Simulation summary

ZrVN2 [P3m1] by PET-OMat-S (machine-learned potential) => lowest zone-centre optic mode frequency (negative when imaginary) 91.08 1/cm
Zn2Hg2STe3 [R3m] by PBEsol => average volume per atom 28.8 Å³/atom
Ti2Ag [Cmmm] by LDA => magnetic moment per atom 0.00 μB per atom
CsCu2Br3 [Cmcm] by rSCAN => calculated min. direct gap 2.252 eV [experiment: optical gap 3.89 eV (powder, photoluminescence excitation peak at room temperature)]
NbRh [P2/m] by r2SCAN => E_form -0.44 eV per atom
PbSiO4 [F-43m], at the lattice parameters of SnSiO4 by SevenNet-l3i5 (machine-learned potential) (remark: without LO-TO splitting) => top zone-centre optical mode 1131 1/cm
CsReF6 [R-3m] by mTASK => maximum local spin moment 1.921 μB
MgCd2Zn3Te6 [P3m1] by SevenNet-l3i5 (machine-learned potential) => G_H 14.29 GPa, Young's modulus (Voigt–Reuss–Hill average) 38.05 GPa, C11 56.00 GPa, C12 30.13 GPa, C13 23.79 GPa, C33 71.83 GPa
Na4Y2ScInS8 [C2/m] by HSE06 => electron effective mass m* 0.30 m_0
GdSF (gadolinium fluorosulfide) [P4/nmm] by r2SCAN => magnetic moment per atom 2.33 μB per atom
MgLa2ZrO6 [R-3], (0001) in-plane biaxial strain of +1.5% by BLYP => calculated min. direct gap 4.157 eV
BaVO3 [P2_1/m], at the lattice parameters of SrVO3 by MACE-MPA-0 (machine-learned potential) (remark: doubtful: it relaxed to a cell whose proportions differ from the given one's by over 8%) => G_H 16.08 GPa, Young's modulus (Voigt–Reuss–Hill average) 43.80 GPa, ν_VRH 0.362, polycrystalline P-wave velocity 3.967 km s⁻¹, S-wave velocity of the polycrystalline material 1.845 km s⁻¹, Θ_D (elastic) 242.4 K
Cu3AgAl3 [P1], P1-type order, 50% pairs of dissimilar atoms by vdW-DF2 => calculated VBM–CBM gap 0.00 eV
TiSn2NbSe8 [P3m1], (0001) in-plane biaxial strain of -2% by vdW-DF-cx => N(E) within ~0.4 eV of E_F 0.329 states/eV per atom
Ag4TeS5 [I4/m], at 7.5 GPa by PBEsol => N(E) within ~0.2 eV of E_F 0.432 states/eV per atom
Ta3Nb4Rh6 [R-3m] by PET-OMat-S (machine-learned potential) => bulk modulus K 220 GPa
Ga2Al2AsSb3 [Fmm2] by r2SCAN => average volume per atom 27.5 Å³/atom
Lu2SSe2 [C2/m], C2/m ordering by HSE06 => D_calc 6.660 g/cc, average nearest-neighbor distance 2.728 angstrom, unit cell dimension a 6.721 angstrom, length of lattice vector b 12.51 angstrom, c lattice constant 6.729 angstrom, β (conventional cell) 107.8 degrees
In2S3 (indium sulfide) [R-3c], [11-20]–[1-100] shear strain: +5.4% by PET-MAD-S 1.6 (machine-learned potential) => strain-induced change in total energy 5.446 meV/atom, shearing stress (τ) 1.473 GPa
C14H10N4S4 [P-1], at 1 GPa by rVV10 => D_calc 1.792 g/cc, average nearest-neighbor distance 1.211 angstrom, average distance from the S site to its first coordination shell 1.717 angstrom
AlGa5N5As [P3m1], at 12 GPa by vdW-DF2 => N(E) within ~0.4 eV of E_F 0.098 states/eV per atom
lithium niobate-type magnesium titanate, +2.25% strain applied along the [1-100] axis by LDA => hole conductivity effective mass (directional harmonic mean) 1.934 m_0
IrPt2PdSi4 [Pm], +2% biaxial strain in the (010) plane by LDA => calculated VBM–CBM gap 0.00 eV
TiSi (titanium monosilicide) [Cmmm] by r2SCAN => first-shell Si bond distance (max.) 2.809 angstrom
TcPdO4 [P2_1/c] by PBEsol => average volume per atom 10.9 Å³/atom
S (sulfur) [C2/c], [010]–[001] shear strain: +3% by LDA (remark: doubtful) => electron effective mass m* 0.30 m_0
CuIn5 [P4/mmm], -4.5% biaxial strain in the (100) plane by LDA => N(E) within ~0.2 eV of E_F 0.393 states/eV per atom, avg. in-plane stress (+ = tension) -2.637 GPa
C24H12B2N4S4 [P-1], at 1 GPa by r²SCAN+D3(BJ) => unit cell dimension a 7.670 angstrom, length of lattice vector b 8.136 angstrom, c lattice constant 9.356 angstrom, D_calc 1.614 g/cc, average nearest-neighbor distance 1.231 angstrom, shortest center-to-vertex distance in the C coordination polyhedron 1.080 angstrom [experiment: C24H12B2N4S4 (P-1): a = 7.862, b = 8.386, c = 9.745 Å (173 K, X-ray diffraction, on the paper's own axes)]
Hf5Ga3 [P6_3/mcm], (0001) in-plane biaxial strain of +1.6% by r2SCAN => unit cell dimension a 8.069 angstrom, c lattice constant 5.622 angstrom, D_calc 11.54 g/cc, average nearest-neighbor distance 2.772 angstrom, shortest center-to-vertex distance in the Ga coordination polyhedron 2.759 angstrom, first-shell Ga bond distance (max.) 3.316 angstrom [experiment: unstrained Hf5Ga3 (P63/mcm): a = 7.96, c = 5.678 Å (powder X-ray diffraction)]
MnCoBi3 [Cmmm], +5.4% shear strain between [001] and [010] by PBEsol => N(E) within ~0.2 eV of E_F 0.593 states/eV per atom, spin polarization near the Fermi level -6.45 %, maximum local spin moment 3.657 μB, strain-induced change in total energy 1.169 meV/atom, shearing stress (τ) 0.306 GPa
LaScO2Se [Cmcm], +3.6% strain applied along the [100] axis by HSE06 => unit cell dimension a 5.660 angstrom, length of lattice vector b 12.16 angstrom, c lattice constant 5.334 angstrom, D_calc 5.332 g/cc, average nearest-neighbor distance 2.353 angstrom, shortest center-to-vertex distance in the La coordination polyhedron 2.417 angstrom
TaRuCoPt [Pmmm] by SevenNet-0 (machine-learned potential) => lowest zone-centre optic mode frequency (negative when imaginary) 73.86 1/cm